In2GaAlAs4 (space group No. 111) was studied in PET-OMAD-S (machine-learned potential), where its volume equals 25.4 Å³/atom.

Within PBEsol on HSE06 bands with spin–orbit coupling, Zn2SSe (space group P3m1) (-1.5% biaxial strain in the (0001) plane) is found to have an electron mobility at 300 K (mean over directions) of 529.9 cm²/(V s), an electron mobility at 300 K (in the strained plane, on average) of 515.9 cm²/(V s), an electron mobility at 300 K (normal to the strained plane) of 558.0 cm²/(V s), a hole mobility at 300 K (mean over directions) of 87.98 cm²/(V s), a hole mobility at 300 K (in the strained plane, on average) of 117.3 cm²/(V s) and a hole mobility at 300 K (normal to the strained plane) of 29.32 cm²/(V s).

O3-NaRhO2 (space group R-3m) was studied in LDA, where its calculated band gap equals 1.23 eV. As measured, NaRhO2 (R-3m) has a band gap of 1.8 eV (298 K, UV-vis diffuse reflectance).

Within PET-OMAD-S (machine-learned potential), Mg3NF3 (space group No. 221) (ε_biax = +1.2% in the (111) plane) is found to have a volume of 10.9 Å³/atom. Experiment gives unstrained Mg3NF3 (Pm-3m) a volume of 10.71 Å³/atom (diffraction).

Within LAK, hcp Mg (space group No. 194) (at 1 gigapascals) (remark: doubtful) is found to have a density of states within about 0.2 eV of the Fermi level of 0.309 states/eV per atom.

Within PET-OMAD-S (machine-learned potential), RuTaAl2 (space group No. 139) is found to have a bulk modulus of 174 GPa.

ZrAl3 (space group No. 221) (fixed ZrIr3 cell) was studied in PBEsol, where its elastic constant C44 equals 116.2 GPa, its Drude plasma energy (mean over directions) equals 7.010 eV, its resistivity times mean free path, ρλ (mean over directions) equals 9.062 10⁻¹⁶ Ω m², its Poisson's ratio (Hill average) equals 0.243, its longitudinal speed of sound in a polycrystal equals 7.939 km/s and its transverse speed of sound in a polycrystal equals 4.627 km/s. Experimentally, unstrained ZrAl3 (I4/mmm) has a Poisson's ratio of 0.19 (single crystal).

Within B3LYP, rocksalt SrS (space group No. 225) (+2.4% [111] uniaxial strain) is found to have a calculated smallest direct gap of 4.746 eV. In experiments on unstrained SrS (NaCl type, Fm-3m), the smallest direct gap is 4.83 eV (single crystal, 2 K, direct gap at X point).